Simulation summary

Formula, Symmetry, System, Method, Calculated E_g [eV], experimental value
BSi2As, I-42d, at a pressure of 3 GPa, DFT (r2SCAN), 0.22, -
RbSiH2, C2, -, DFT-PBEsol, 2.15, -
Hf3Si2, P4/mbm, +1% equibiaxial strain in (001), hybrid DFT (HSE06), 0.00, -
Ba3Lu4O9, R3, +1.5% shear deformation between [1-100] and [0001], HISS+SOC, 5.70, "unstrained Ba3Lu4O9 (R3): band gap = 5.64 eV (powder, diffuse reflectance)"